Simulation summary

[DFT (r2SCAN)] Ti4Al3Cs4BO16 (space group #121): bulk modulus = 102 GPa
[DFT-LDA] PbSb (space group #194): bulk modulus = 53 GPa
[DFT (r2SCAN)] NbTaTiO4N2 (space group #2): bulk modulus = 252 GPa
[DFT-LDA] lanthanum tristannide (space group #166): bulk modulus = 65 GPa; vs measured: LaSn3 (Pm-3m): bulk modulus = 51.5 GPa (295 K, from elastic constants of the neutron phonon dispersion)
[DFT (r2SCAN)] HfTiN2 (space group Fd-3m): bulk modulus = 275 GPa
[DFT (r2SCAN)] Bi3Al2In2As (space group #35): bulk modulus = 45 GPa
[DFT (r2SCAN)] Nb2BaKO5F (space group #123): bulk modulus = 155 GPa
[DFT (r2SCAN)] Al4BeS7 (space group #9): bulk modulus = 46 GPa
[r²SCAN+rVV10] thallium(I) orthovanadate (space group #44): bulk modulus = 34 GPa
[DFT (r2SCAN)] barium sulphite (space group #160): bulk modulus = 42 GPa
[r²SCAN+U] V5O6 (space group #2): bulk modulus = 171 GPa
[DFT (r2SCAN)] Ca3YB8O15N (space group P63): bulk modulus = 170 GPa
[DFT (r2SCAN)] Al4RuMo2B2 (space group #47): bulk modulus = 201 GPa
[DFT (r2SCAN)] Sc2O3 (space group P-3m1): bulk modulus = 184 GPa; vs measured: Sc2O3 (Ia-3): bulk modulus = 198 GPa (single crystal, equation of state)
[DFT (r2SCAN)] Ga3In2YO9 (space group #185): bulk modulus = 184 GPa
[DFT (r2SCAN)] Be2SnGeP4 (space group I-4): bulk modulus = 84 GPa